{"compound": "TlLuTe₂", "space_group": "R-3m", "method": "DFT (PBE)", "remark": "without LO-TO splitting", "ω_max(Γ) [cm⁻¹]": 133}
{"compound": "HfWO5", "space_group": "I4mm", "method": "SevenNet-l3i5 (machine-learned potential)", "remark": "without LO-TO splitting", "ω_max(Γ) [cm⁻¹]": 975}
{"compound": "FeCoNi", "space_group": "I4mm", "method": "EAM (force field)", "remark": "without LO-TO splitting", "ω_max(Γ) [cm⁻¹]": 263}
{"compound": "Bi₂TiAlO₆", "space_group": "P4/mmm", "method": "MACE-MPA-0 (machine-learned potential)", "remark": "without LO-TO splitting", "ω_max(Γ) [cm⁻¹]": 643}
{"compound": "AlI₃", "system": "free-standing 2D crystal", "method": "DFT (PBEsol)", "remark": "without LO-TO splitting", "ω_max(Γ) [cm⁻¹]": 348}
{"compound": "SnGeO4", "space_group": "Cmmm", "system": "-3% biaxial strain in the (010) plane", "method": "rigid-ion Morse (force field)", "remark": "without LO-TO splitting", "ω_max(Γ) [cm⁻¹]": 993}
{"compound": "ordered CdTe₀.₇₅Se₀.₂₅", "space_group": "P-43m", "method": "DFT-LDA", "remark": "without LO-TO splitting", "ω_max(Γ) [cm⁻¹]": 174}
{"compound": "BaSrTiZrO6", "space_group": "Pmmm", "method": "DFT (PBEsol)", "remark": "without LO-TO splitting", "ω_max(Γ) [cm⁻¹]": 783}
{"compound": "PbTaAsO₆", "space_group": "P312", "method": "MACE-MPA-0 (machine-learned potential)", "remark": "without LO-TO splitting", "ω_max(Γ) [cm⁻¹]": 715}
{"compound": "SrGeO₃", "space_group": "R32", "system": "under 20 GPa pressure", "method": "DFT (PBE)", "remark": "without LO-TO splitting", "ω_max(Γ) [cm⁻¹]": 809}
{"compound": "CaZn2AsBi", "space_group": "P3m1", "method": "PET-OMAD-S (machine-learned potential)", "remark": "without LO-TO splitting", "ω_max(Γ) [cm⁻¹]": 180}
{"compound": "scrutinyite-type SnO₂", "method": "r2SCAN meta-GGA", "remark": "without LO-TO splitting", "ω_max(Γ) [cm⁻¹]": 744, "observed": "SnO2 (rutile, P42/mnm): highest zone-centre phonon = 782 cm⁻¹ (single crystal, B2g, Raman active)"}
{"compound": "VW₂MoSi₈", "space_group": "P2/m", "method": "PET-MAD-S 1.6 (machine-learned potential)", "remark": "without LO-TO splitting", "ω_max(Γ) [cm⁻¹]": 444}
{"compound": "Ba2AlTaO6", "space_group": "Fm-3m", "method": "DFT (PBEsol)", "remark": "without LO-TO splitting", "ω_max(Γ) [cm⁻¹]": 780}
{"compound": "In₂PN", "space_group": "P-4m2", "method": "PET-OMAD-S (machine-learned potential)", "remark": "without LO-TO splitting", "ω_max(Γ) [cm⁻¹]": 444}
{"compound": "WTe₂", "system": "free-standing 2D crystal, +1.6% in-plane uniaxial strain perpendicular to the shortest lattice vector, other dimensions fixed", "method": "Stillinger-Weber (force field)", "remark": "without LO-TO splitting", "ω_max(Γ) [cm⁻¹]": 264}
{"compound": "TiRuIrAl", "space_group": "P4mm", "system": "+3.6% (110) biaxial strain", "method": "DFT (PBE)", "remark": "without LO-TO splitting", "ω_max(Γ) [cm⁻¹]": 365}
{"compound": "AgCd", "space_group": "Fd-3m", "method": "DFT (PBE)", "remark": "without LO-TO splitting", "ω_max(Γ) [cm⁻¹]": 143}
{"compound": "TiRh", "space_group": "Pm-3m", "system": "using the FeRh cell parameters", "method": "optB88-vdW", "remark": "without LO-TO splitting", "ω_max(Γ) [cm⁻¹]": 230}
{"compound": "ordered ZnSe₀.₅Te₀.₅", "space_group": "P3m1", "system": "+3% [0001] uniaxial strain", "method": "DFT-LDA", "remark": "without LO-TO splitting", "ω_max(Γ) [cm⁻¹]": 208}
{"compound": "WN₂", "space_group": "P6₃/mmc", "system": "[0001] axis strained by +2.4%, remaining dimensions unchanged", "method": "DFT (PBE)", "remark": "without LO-TO splitting", "ω_max(Γ) [cm⁻¹]": 984}
{"compound": "zincblende ZnS", "system": "+1.2% (001) biaxial strain", "method": "DFT (PBE)", "remark": "without LO-TO splitting", "ω_max(Γ) [cm⁻¹]": 256, "observed": "unstrained ZnS (F-43m): highest zone-centre phonon = 277.5 cm⁻¹ (16 K, Raman scattering)"}
{"compound": "ordered AlAs₀.₂₅Sb₀.₇₅", "space_group": "Amm2", "method": "DFT (PBEsol)", "remark": "without LO-TO splitting", "ω_max(Γ) [cm⁻¹]": 348}
{"compound": "YAlN₂", "space_group": "P3m1", "method": "DFT (PBEsol)", "remark": "without LO-TO splitting", "ω_max(Γ) [cm⁻¹]": 752}
{"compound": "4H-SiC", "space_group": "P63mc", "method": "GFN1-xTB (tight binding)", "remark": "without LO-TO splitting", "ω_max(Γ) [cm⁻¹]": 759, "observed": "SiC (3-layer polytype, F-43m): highest zone-centre phonon = 795 cm⁻¹ (Raman)"}
{"compound": "KAsO2", "space_group": "Pbcm", "system": "+2% biaxial strain in the (100) plane, other dimensions held", "method": "DFT (PBEsol)", "remark": "without LO-TO splitting", "ω_max(Γ) [cm⁻¹]": 821}
{"compound": "Nb₈Ni₂GaSi", "space_group": "P422", "method": "PET-OMat-S (machine-learned potential)", "remark": "without LO-TO splitting", "ω_max(Γ) [cm⁻¹]": 381}
{"compound": "SrSc2TiO6", "space_group": "R32", "method": "MACE-MPA-0 (machine-learned potential)", "remark": "without LO-TO splitting", "ω_max(Γ) [cm⁻¹]": 729}
{"compound": "Ti₂GeO₆", "space_group": "C2", "method": "rigid-ion Morse (force field)", "remark": "doubtful; without LO-TO splitting", "ω_max(Γ) [cm⁻¹]": 1006}
{"compound": "α-Si₃N₄", "space_group": "P31c", "method": "DFT (PBEsol)", "remark": "without LO-TO splitting", "ω_max(Γ) [cm⁻¹]": 1013, "observed": "highest zone-centre phonon = 1034 cm⁻¹ (powder, Raman spectroscopy at room temperature)"}
{"compound": "Mg₃Hg₃Zn₂Se₈", "space_group": "Cmm2", "method": "r2SCAN meta-GGA", "remark": "without LO-TO splitting", "ω_max(Γ) [cm⁻¹]": 307}
{"compound": "H4NF", "space_group": "P63mc", "method": "r2SCAN meta-GGA", "remark": "without LO-TO splitting", "ω_max(Γ) [cm⁻¹]": 3189, "observed": "highest zone-centre phonon = 2876 cm⁻¹ (powder, Raman spectroscopy)"}